Calculations on ScAlSi$_2$O$_7$ in C2 with DFT (r2SCAN) yield a volume of 10.4 Å³/atom.

With rev-vdW-DF2, we obtain for MoSeTe in P-3m1 a volume of 22.9 Å³/atom.

Calculations on PdCuCoSn in F$\bar{4}$3m (at 5 GPa) with DFT (PBE) yield a volume of 14.5 Å³/atom.

Calculations on MgZnO2 in R-3m (-1.5% uniaxial strain along [0001]) with PET-OMat-S+D3(BJ) (machine-learned potential) yield a volume of 9.6 Å³/atom.

With DFT (PBE), we obtain for Ga$_3$B$_2$As$_4$Sb in R3m (+2% isotropic strain within the (0001) plane) a volume of 21.5 Å³/atom.

With DFT (PBEsol), we obtain for WZ gallium arsenide a volume of 22.7 Å³/atom. Experiment gives GaAs (F-43m) a volume of 22.59 Å³/atom (diffraction).

Calculations on HfVTi2O8 in P2 with DFT (PBEsol) yield a volume of 11.8 Å³/atom.

Calculations on elpasolite Cs2LiYCl6 in Fm-3m (+2% uniaxial strain along [110]) with DFT (r2SCAN) yield a volume of 29.2 Å³/atom. Experimentally, unstrained Cs2LiYCl6 (Fm-3m) has a volume of 28.82 Å³/atom (diffraction).

With DFT (PBE), we obtain for scandium aluminate in C2/c (at 8 GPa) a volume of 9.3 Å³/atom. Experimentally, ScAlO3 (Pnma) at ambient pressure has a volume of 9.30 Å³/atom (283 K, diffraction).

Calculations on zirconium trisulfide in P2$_1$/m with DFT (LDA) yield a volume of 19.6 Å³/atom.

Calculations on diplatinum silicide in Fm$\bar{3}$m with DFT (PBEsol) yield a volume of 15.3 Å³/atom. Experiment gives Pt2Si (I4/mmm) a volume of 15.49 Å³/atom (diffraction).

Calculations on ordered ZnS$_{0.5}$Te$_{0.5}$ in P3m1 with PET-OMat-S (machine-learned potential) yield a volume of 24.8 Å³/atom.

With DFT (PBEsol), we obtain for L10 NiFe in P4/mmm (at 5 GPa) a volume of 10.5 Å³/atom. When NiFe (P4/mmm) at ambient pressure is measured, the volume is 11.49 Å³/atom (diffraction).

Calculations on Ru$_9$Pt in P$\bar{6}$m2 (at 4.5 GPa) with DFT (PBEsol) yield a volume of 13.3 Å³/atom.

Calculations on Li$_2$H$_2$OSe in Pm with PBE+D3(BJ) yield a volume of 11.8 Å³/atom.

With DFT (PBE), we obtain for Ba$_4$Zn$_2$AsPBi$_2$ in Cm a volume of 34.3 Å³/atom.

Calculations on zinc-blende cadmium sulphide in F$\bar{4}$3m (at 1 GPa) with PET-MAD-S 1.6 (machine-learned potential) yield a volume of 25.0 Å³/atom. In experiments on CdS (F-43m) at ambient pressure, the volume is 24.81 Å³/atom (diffraction).

With DFT (PBEsol), we obtain for MgCd$_2$Te$_3$ in P3m1 a volume of 34.0 Å³/atom.

With DFT (PBEsol), we obtain for LaRhAs in I41md (+3% uniaxial strain along [110]) a volume of 21.6 Å³/atom. When unstrained LaRhAs (I41md) is measured, the volume is 21.84 Å³/atom (diffraction).

With DFT (LDA), we obtain for YZn3PAs2 in P-6m2 (+2.25% biaxial strain in the (11-20) plane) a volume of 25.2 Å³/atom.

Calculations on In$_3$AlP$_3$As in Amm2 with DFT (PBE) yield a volume of 20.7 Å³/atom.

With DFT (PBEsol), we obtain for MgFeO3 in R-3 (+1% uniaxial strain along [0001]) a volume of 9.5 Å³/atom.

With DFT (PBE), we obtain for K2AuInI6 in P4/mmm (at 4 GPa) a volume of 36.7 Å³/atom.

Calculations on NbNO in I4$_1$md (-1% uniaxial deformation along [110]) with WC yield a volume of 13.1 Å³/atom. Experiment gives unstrained NbNO (P21/c) a volume of 10.65 Å³/atom (diffraction).